Computed values

HSE06 run on Na₅Cl₄Br(110) slab in C2/m, 7.6 Å thick layer finished: calculated smallest direct gap = 5.516 eV
r2SCAN+SOC run on Cu₂CdSiS₄(100) slab in I4̄2m, 5.4 Å thick layer finished: calculated smallest direct gap = 1.127 eV; vs measured: bulk Cu2CdSiS4 (orthorhombic, Pmn21): band gap 2.45 eV
HSE06 run on Ba3Pd2Ge4 in C2/m, (110) surface, 4.0 Å film finished: calculated smallest direct gap = 0.252 eV
HSE06 run on Y₂CN₂O₂(112̄0) slab in P3̄m1, 7.4 Å thick layer finished: calculated smallest direct gap = 4.112 eV
HSE06 run on GaAlSb2 in Pmn21, (100) surface, 13.0 Å film finished: calculated smallest direct gap = 1.711 eV
HSE06 run on Cd₅S₃Se₂(100) slab in Imm2, 8.4 Å thick layer finished: calculated smallest direct gap = 2.467 eV
r2SCAN+D3(BJ) run on KRhSe₂(112̄0) slab in R3m, 9.6 Å thick layer finished: calculated smallest direct gap = 0.393 eV
PBEsol run on Li₃As (lithium arsenide) in P6₃/mmc finished: calculated smallest direct gap = 1.720 eV
PBEsol run on orthorhombic TlO4Cl in Pnma finished: calculated smallest direct gap = 4.920 eV
HSE06 run on GaAl₂BN₄(100) slab in I4̄, 6.3 Å thick layer (remark: doubtful: a missing or small moment may come from starting with too little spin, or none) finished: calculated smallest direct gap = 0.388 eV
HSE06 run on CdGaSbSe(112̄0) slab in R3m, 10.8 Å thick layer finished: calculated smallest direct gap = 1.702 eV
PBEsol+D3(BJ) run on CdHg₂S₃(010) slab in Cc, 18.6 Å thick layer finished: calculated smallest direct gap = 0.466 eV
HISS+SOC run on In₂Ga₄As₃Sb₃(101̄0) slab in P31m, 6.4 Å thick layer finished: calculated smallest direct gap = 1.631 eV
HSE06 run on MgSnN2 in I-42d finished: calculated smallest direct gap = 2.252 eV; vs measured: MgSnN2 (alloy, Fm-3m): band gap 2.3 eV
r2SCAN run on Ga₂S₂Te in Cc finished: calculated smallest direct gap = 2.174 eV
HISS run on CuCoS2 in R-3m, (11-20) surface, 14.9 Å film finished: calculated smallest direct gap = 1.874 eV
HSE06 run on Cs2Zn2STe2 in C2/m finished: calculated smallest direct gap = 2.595 eV
HISS run on NbS2F2 in P-1 finished: calculated smallest direct gap = 3.317 eV, harmonic average of the effective mass of holes over crystal directions = 3.767 m_e
HISS run on MgLaNO in Pca21 finished: calculated smallest direct gap = 3.005 eV
sX-LDA run on Sc₂Ga₃AlN₆ in Cmmm finished: calculated smallest direct gap = 1.921 eV
HSE06 run on HfSnSe₂Te₂(010) slab in C2/m, 7.7 Å thick layer finished: calculated smallest direct gap = 0.279 eV
HSE06 run on CaMg₅As₄(112̄0) slab in P3̄m1, 6.4 Å thick layer finished: calculated smallest direct gap = 1.258 eV
HSE06 run on AgGaTe₂ (silver gallium telluride) in P2₁/c, (010) surface, 8.2 Å thick layer finished: calculated smallest direct gap = 2.018 eV; vs measured: bulk AgGaTe2 (chalcopyrite, I-42d): band gap 1.32 eV (direct)
HSE12s run on CuSnSbSe₃(010) slab in P2₁/m, 6.0 Å thick layer finished: calculated smallest direct gap = 1.379 eV